DFT-PBEsol gives trigonal AlGa3In2Sb6 in No. 156 (+0.5% biaxial strain in the (0001) plane) a V/N of 31 Å3/atom.
DFT-PBE gives orthorhombic tridymite (SiO2) in No. 20 a calculated Eg (direct) of 5.635 eV. As measured, SiO2 (P42/mnm) has an optical gap of 8.75 eV (single crystal, 290 K, optical absorption threshold).
DFT-r2SCAN gives a sheet of WMoTe4 (+1.6% biaxial strain in its plane) a minimum optical phonon frequency ω_min at the Γ point (imaginary modes negative) of 71.94 cm-1.
DFT-PBEsol gives cubic CaF2 in No. 225 (remark: without LO-TO splitting) a highest-frequency Γ mode without LO–TO splitting of 320 cm-1. Experiment gives it a highest zone-centre phonon of 323 cm⁻¹ (fluorite, single crystal, 300 K, Raman spectroscopy).
DFT (LDA) predicts that orthorhombic IrRu2NbO8 in No. 35 (-1% uniaxial strain along [001]) has a longest Ru bond length in the first coordination shell of 2.029 angstrom and a mean transverse strain ε_trans of 0.411 %.
Stillinger-Weber (force field) gives trigonal Cd2HgSTe2 in No. 156 (remark: without LO-TO splitting) a highest-frequency Γ mode without LO–TO splitting of 340 cm-1.
GFN1-xTB (tight binding) predicts that rhombohedral ordered CoGe0.25Si0.75 in No. 146 (-1% biaxial strain in the (10-10) plane) has a strain energy of 2.166 meV/atom and an average in-plane normal stress (+ tensile, − compressive) of -3.003 GPa.
AM05 gives ZrN in P63/mmc (+1.6% biaxial strain in the (0001) plane) a V/N of 12 Å3/atom. In experiments on unstrained ZrN (Fm-3m), the volume is 11.99 Å³/atom (diffraction).